Calculated properties

| compound | symmetry | case | measured | method | result |
|---|---|---|---|---|---|
| Ga3 Nb1 | #139 | (001) in-plane biaxial strain of +1.5% | unstrained Ga3 Nb1 (I4/mmm): volume 15.65 Å³/atom (293 K, diffraction) | DFT-LDA | volume per atom 15.4 A^3/atom |
| Mo1 N3 Ta2 | #187 | - | - | PET-MAD-S 1.6 (machine-learned potential) | bulk modulus B_0 269 GPa |